DFT results

formula; symmetry; system; method; remark; volume per atom [Å³/atom]; expt.
ordered Sn0.5Si0.5O2; Cmmm, orthorhombic; +1.5% (001) biaxial strain; rev-vdW-DF2; -; 10.5; -
CaSrHf2O6; P4/mmm, tetragonal; at 5 GPa; MACE-MPA-0 (machine-learned potential); -; 13.6; -
SnGeSi2O8; Pm, monoclinic; -2.25% (100) biaxial strain; rigid-ion Morse (force field); -; 9.2; -
zincblende Sn0.5Ge0.5; -; -; rSCAN; -; 28.7; -
ordered WS1.5Se0.5; P3m1, trigonal; -; optB88-vdW; -; 19.2; -
Ga3PAs2; I-4m2, tetragonal; -; MACE-MPA-0 (machine-learned potential); -; 22.7; -
TlPb2; P6/mmm, hexagonal; -; DFT (PBE); -; 32.0; -
Ta2MoVC4; R-3m, rhombohedral; -; DFT (PBEsol); -; 10.3; -
SnGeSi4; Imm2, orthorhombic; -; PET-MAD-S 1.6 (machine-learned potential); -; 22.8; -
SrCaTi2O6; I-42m, tetragonal; at 6 GPa; PET-MAD-S 1.6+D3(BJ) (machine-learned potential); -; 11.1; -
cubic HfO2; -; -; r2SCAN meta-GGA; -; 10.6; volume 11.15 Å³/atom (diffraction)
ordered Hf0.5Zr0.5O2; P21/m, monoclinic; -2% (001) biaxial strain; DFT (PBEsol); -; 10.7; -
CoNi3Al4; R-3m, rhombohedral; -1.5% (0001) biaxial strain; DFT (PBE); -; 11.8; -
SrZrGaSb; Amm2, orthorhombic; +1% [100] uniaxial strain; DFT (PBE); -; 27.5; -
GeSc2Se2Te2; P1, triclinic; -; DFT (PBEsol); -; 25.3; -
ZrS3; P21/m, monoclinic; -; GFN1-xTB (tight binding); doubtful: it relaxed to a cell whose proportions differ from the given one's by over 8%; 19.0; -